Calculated properties

1. Ni2AuIn3 (Cccm, #66), at a pressure of 2.5 GPa: DFT-PBE mean atomic volume 19.3 A^3/atom
2. FeRu (Pm-3m, #221), (001) plane strained biaxially by -1%: CHGNet 0.3.0 (machine-learned potential) mean atomic volume 12.8 A^3/atom
3. KScHf2O6 (Amm2, #38): DFT-r2SCAN mean atomic volume 13.6 A^3/atom
4. ordered SrTi0.5Zr0.5O3 (P4/mmm, #123): DFT-PBEsol mean atomic volume 13.0 A^3/atom
5. ordered Si0.1Ge0.9 (Imm2, #44), (100) plane strained biaxially by -1.5%: GFN1-xTB (tight binding) mean atomic volume 23.7 A^3/atom
6. Sr3SSe2 (P-6m2, #187): PET-OMat-S+D3(BJ) (machine-learned potential) mean atomic volume 29.1 A^3/atom
7. ordered Sn0.25Ge0.5Si0.25O2 (Pmmm, #47), (001) plane strained biaxially by +0.75%: rigid-ion Morse (force field) mean atomic volume 9.9 A^3/atom
8. InPbSi (P63/mmc), at 1.5 GPa: DFT-PBE mean atomic volume 24.5 A^3/atom
9. MnP-type NiSi (Pnma): DFT (LDA) mean atomic volume 11.6 A^3/atom; vs measured: volume = 12.15 Å³/atom (diffraction)
10. Ge2BiSbS5 (Cm), -1.5% uniaxial strain along [001]: PET-OMat-S (machine-learned potential) mean atomic volume 25.3 A^3/atom
11. ordered Mg0.25Zn0.75O (Cc, #9): DFT-PBE mean atomic volume 12.3 A^3/atom
12. YAlN2 (P4/mmm, #123): DFT-PBE mean atomic volume 12.2 A^3/atom
13. hexagonal ReB2: MACE-MPA-0 (machine-learned potential) mean atomic volume 9.3 A^3/atom; vs measured: volume = 9.08 Å³/atom (diffraction)
14. cubic SrTiO3 (Pm-3m, #221), under uniaxial strain of -1.2% in the [111] direction: DFT (LDA) mean atomic volume 11.4 A^3/atom; vs measured: unstrained SrTiO3 (Pm-3m): volume = 11.91 Å³/atom (diffraction)
15. K6Si2O7 (P2_1/c, #14), at a pressure of 16 GPa: DFT-r2SCAN mean atomic volume 13.8 A^3/atom; vs measured: K6Si2O7 (P21/c) at ambient pressure: volume = 17.05 Å³/atom (diffraction)
16. Ti2V2CN (C2/m, #12): DFT-PBEsol mean atomic volume 11.4 A^3/atom
17. LaMnAg2 (P4/mmm): DFT-PBEsol mean atomic volume 20.3 A^3/atom
18. Co2Ni3Cu2 (R3m, #160), (0001) plane strained biaxially by -1%: MACE-MPA-0 (machine-learned potential) mean atomic volume 11.0 A^3/atom
19. K2NiO2 (I4/mmm, #139), (001) plane strained biaxially by -3%: DFT-r2SCAN mean atomic volume 18.8 A^3/atom; vs measured: unstrained K2NiO2 (I4/mmm): volume = 20.06 Å³/atom (diffraction)
20. Li (Im-3m, #229): RPBE mean atomic volume 20.7 A^3/atom; vs measured: volume = 21.05 Å³/atom (20 K, diffraction)
21. diamond cubic Si (Fd-3m, #227): rVV10 mean atomic volume 20.6 A^3/atom; vs measured: volume = 20.02 Å³/atom (298 K, diffraction)
22. hexagonal close-packed Ta: DFT-PBEsol mean atomic volume 18.1 A^3/atom; vs measured: Ta (P-421m): volume = 18.34 Å³/atom (diffraction)
23. MgCo6Ge3Si3 (P-6m2, #187): DFT-PBE mean atomic volume 12.6 A^3/atom
24. ordered W0.5Mo0.5O3 (Cmmm, #65): DFT-PBE mean atomic volume 15.3 A^3/atom
25. VZrS2Se2 (P3m1, #156): PBE+D3(BJ) mean atomic volume 20.3 A^3/atom
26. ordered Ta0.5Nb0.5W (F-43m, #216): DFT-PBE mean atomic volume 16.9 A^3/atom
27. face-centered cubic Ir: revTPSS mean atomic volume 14.1 A^3/atom; vs measured: volume = 14.15 Å³/atom (diffraction)
28. ZrSnO4 (Cmmm, #65): rigid-ion Morse (force field) mean atomic volume 12.4 A^3/atom
29. ordered ZrS0.5Se1.5 (P3m1, #156): GFN1-xTB (tight binding) (remark: doubtful: it relaxed to a cell whose proportions differ from the given one's by over 8%) mean atomic volume 23.1 A^3/atom
30. gamma''-FeN, (001) plane strained biaxially by +0.5%: PET-OMat-S (machine-learned potential) mean atomic volume 9.4 A^3/atom; vs measured: unstrained FeN (F-43m): volume = 9.99 Å³/atom (diffraction)
31. ordered GaAs0.75Sb0.25 (Cm, #8), (001) plane strained biaxially by +0.5%: GFN1-xTB (tight binding) mean atomic volume 25.4 A^3/atom
32. NaMgAs (P4/nmm, #129), (001) plane strained biaxially by -0.75%: PET-OMAD-S (machine-learned potential) mean atomic volume 22.5 A^3/atom; vs measured: unstrained NaMgAs (P4/nmm): volume = 23.18 Å³/atom (diffraction)